VInTe4 (P2_1/m, monoclinic), ferromagnetic configuration
functional: LDA
electronic density of states near the Fermi level (within about 0.4 eV): 0.669 states/eV per atom
spin polarisation near the Fermi level: 20.77 %
largest single-site spin moment (m_max): 1.267 Bohr magnetons

ordered W0.75Mo0.25Te2 (Pm, monoclinic)
functional: MS2
electronic density of states near the Fermi level (within about 0.4 eV): 0.297 states/eV per atom

MoB2 (molybdenum diboride) (P6_3/mmc, hexagonal)
functional: GGA-PBEsol
electronic density of states near the Fermi level (within about 0.4 eV): 0.282 states/eV per atom

HfZrN2 (P4mm)
functional: GGA-PBEsol
electronic density of states near the Fermi level (within about 0.4 eV): 0.305 states/eV per atom

FePdLaGe2 (F222, orthorhombic), biaxial ε_∥ = -0.8%, (001) plane
functional: GGA-PBEsol
electronic density of states near the Fermi level (within about 0.4 eV): 0.757 states/eV per atom
largest single-site spin moment (m_max): 2.088 Bohr magnetons
E_strained − E_unstrained: 1.250 meV per atom
mean in-plane normal stress in the tension-positive convention: -1.204 GPa

PdPt2Fe9 (P4/mmm, tetragonal), biaxial ε_∥ = +3%, (100) plane
functional: GGA-PBE
electronic density of states near the Fermi level (within about 0.4 eV): 1.027 states/eV per atom
spin polarisation near the Fermi level: -57.05 %
largest single-site spin moment (m_max): 2.810 Bohr magnetons
E_strained − E_unstrained: 0.194 meV per atom
mean in-plane normal stress in the tension-positive convention: 0.189 GPa

InAuTe2 (I4/mcm, tetragonal)
functional: LDA
electronic density of states near the Fermi level (within about 0.4 eV): 0.578 states/eV per atom

Sn6Cu2Pd3Co (P-3m1, trigonal)
functional: r²SCAN
electronic density of states near the Fermi level (within about 0.4 eV): 0.465 states/eV per atom

V4TiHfH8 (I-4, tetragonal), at a pressure of 16 GPa
functional: LDA
electronic density of states near the Fermi level (within about 0.4 eV): 0.488 states/eV per atom

Ni2CoRuSi8 (P4mm, tetragonal)
functional: GGA-PBEsol
electronic density of states near the Fermi level (within about 0.4 eV): 0.287 states/eV per atom

PtNi (R-3m, rhombohedral), ferromagnetic configuration
functional: GGA-PBEsol
electronic density of states near the Fermi level (within about 0.4 eV): 1.431 states/eV per atom
spin polarisation near the Fermi level: -48.01 %
largest single-site spin moment (m_max): 0.761 Bohr magnetons
measured: Ni0.5Pt0.5 (alloy, Fm-3m): ordered moment 0.28 μB (for Ni, magnetic diffuse neutron scattering)

ReHf3S4Se4 (P3m1, trigonal), at a pressure of 4 GPa
functional: optB88-vdW
electronic density of states near the Fermi level (within about 0.4 eV): 0.337 states/eV per atom
largest single-site spin moment (m_max): 0.001 Bohr magnetons

SnInSr (Pnma, orthorhombic)
functional: PBE+D3(BJ)
electronic density of states near the Fermi level (within about 0.4 eV): 0.389 states/eV per atom

CoNiO2 (P2/m)
functional: GGA-PBE
remark: doubtful
electronic density of states near the Fermi level (within about 0.4 eV): 0.832 states/eV per atom

VTa2NbO8 (Cmmm), -3% biaxial strain in the (010) plane
functional: rSCAN
electronic density of states near the Fermi level (within about 0.4 eV): 0.333 states/eV per atom
spin polarisation near the Fermi level: 39.68 %
largest single-site spin moment (m_max): 2.072 Bohr magnetons

Mo2TiC3 (P-6m2, hexagonal), (0001) biaxial strain, ε_∥ = +4.5%, ε_⊥ = 0
functional: GGA-PBE
electronic density of states near the Fermi level (within about 0.4 eV): 0.489 states/eV per atom
E_strained − E_unstrained: 79.92 meV per atom
mean in-plane normal stress in the tension-positive convention: 25.19 GPa

ordered Si1.5Ge0.5C (P3m1, trigonal)
functional: GGA-PBEsol
electronic density of states near the Fermi level (within about 0.4 eV): 0.169 states/eV per atom

CrNb7N8 (P-3m1, trigonal)
functional: GGA-PBEsol
electronic density of states near the Fermi level (within about 0.4 eV): 0.389 states/eV per atom

PdPtFe2 (Pmm2, orthorhombic)
functional: LDA
electronic density of states near the Fermi level (within about 0.4 eV): 0.866 states/eV per atom
spin polarisation near the Fermi level: -45.86 %
largest single-site spin moment (m_max): 3.005 Bohr magnetons

Ta6O13 (C2/m), +1.6% biaxial strain in the (001) plane
functional: GGA-PBE
electronic density of states near the Fermi level (within about 0.4 eV): 0.296 states/eV per atom
mean in-plane normal stress in the tension-positive convention: 5.976 GPa

Mn2Sr3Ba3N6 (P-6, hexagonal)
functional: revPBE
electronic density of states near the Fermi level (within about 0.4 eV): 0.432 states/eV per atom
spin polarisation near the Fermi level: 62.86 %
largest single-site spin moment (m_max): 1.177 Bohr magnetons

MoAs (molybdenum monoarsenide) (P6_3/mmc, hexagonal)
functional: AM05
electronic density of states near the Fermi level (within about 0.4 eV): 0.518 states/eV per atom

Mo3TaAs4 (Cmc2_1, orthorhombic), strained +4.5% in shear between [001] and [010]
functional: r²SCAN
electronic density of states near the Fermi level (within about 0.4 eV): 0.541 states/eV per atom
E_strained − E_unstrained: 13.37 meV per atom
shear stress: 5.660 GPa

TiZr2Hf3N6 (C2/m, monoclinic), +2.4% uniaxial strain parallel to [001]
functional: GGA-PBE
electronic density of states near the Fermi level (within about 0.4 eV): 0.327 states/eV per atom

Ta3Ti3C4Si2 (P3m1, trigonal), biaxial ε_∥ = -1.6%, (0001) plane
functional: GGA-PBE
electronic density of states near the Fermi level (within about 0.4 eV): 0.351 states/eV per atom
E_strained − E_unstrained: 6.087 meV per atom
mean in-plane normal stress in the tension-positive convention: -4.801 GPa

Co8NbTi3 (P-4m2, tetragonal)
functional: PW91
electronic density of states near the Fermi level (within about 0.4 eV): 1.406 states/eV per atom

ZrHf2C3 (Cmcm, orthorhombic)
functional: LDA
electronic density of states near the Fermi level (within about 0.4 eV): 0.145 states/eV per atom

Ta3HfO8 (C2/m, monoclinic)
functional: GGA-PBEsol
electronic density of states near the Fermi level (within about 0.4 eV): 0.430 states/eV per atom

Ni7Co2Fe2Mn (P-4m2, tetragonal)
functional: GGA-PBEsol
electronic density of states near the Fermi level (within about 0.4 eV): 0.899 states/eV per atom
spin polarisation near the Fermi level: -24.37 %
largest single-site spin moment (m_max): 2.883 Bohr magnetons

Nb2ZrHf3N6 (P3m1, trigonal), biaxial ε_∥ = -3%, (0001) plane
functional: GGA-PBEsol
electronic density of states near the Fermi level (within about 0.4 eV): 0.324 states/eV per atom

CrMo5Zr2N8 (P2/m, monoclinic), at a pressure of 3 GPa
functional: r²SCAN
electronic density of states near the Fermi level (within about 0.4 eV): 0.442 states/eV per atom

AuInO (P-42m, tetragonal)
functional: GGA-PBEsol
electronic density of states near the Fermi level (within about 0.4 eV): 0.212 states/eV per atom